Calculated properties

With GGA-PBE, we obtain for Nb5VN3 (Cm) (-0.75% biaxial strain in the (001) plane) an a of 5.197 Å, a length of lattice vector b of 9.051 Å, a length of lattice vector c of 4.958 Å, a ρ of 7.941 g/cc, a mean nearest-neighbour distance of 2.099 Å and a shortest Nb–X distance (X in the first shell) of 2.123 Å.

Calculations on Fe2IrPd (P4/mmm) (+0.8% biaxial strain in the (001) plane) with PET-OMat-S (machine-learned potential) yield an average volume per atom of 13.6 Å3/atom.

With BLYP, we obtain for PtCoSi2 (P4/mmm) a D(E) averaged from about 0.2 eV below to about 0.2 eV above E_F of 0.596 states/eV per atom and an average Fermi velocity of 5.252 10⁵ m/s.

Calculations on InGa2N3 (P3m1) with PBEsol+D3(BJ) yield a computed E_g (direct) of 0.438 eV.

Calculations on ScAlN2 (C2/m) with GGA-PBE yield a formation energy from the elements of -1.48 eV per atom.

Calculations on GaAl4As4Bi (R3m) with rSCAN (remark: doubtful: so small a gap may close between the k-points) yield a computed band-gap energy of 0.07 eV.

Calculations on CrNbO4 (chromium niobate) (Pmn21) with GGA-PBEsol yield a bulk modulus K of 90 GPa. In experiments on CrNbO4 (alloy, P42/mnm), the bulk modulus is 180 GPa.

Calculations on Ni2CoSn (Fm-3m) with rSCAN yield a net magnetic moment μ of 0.48 μ_B/atom.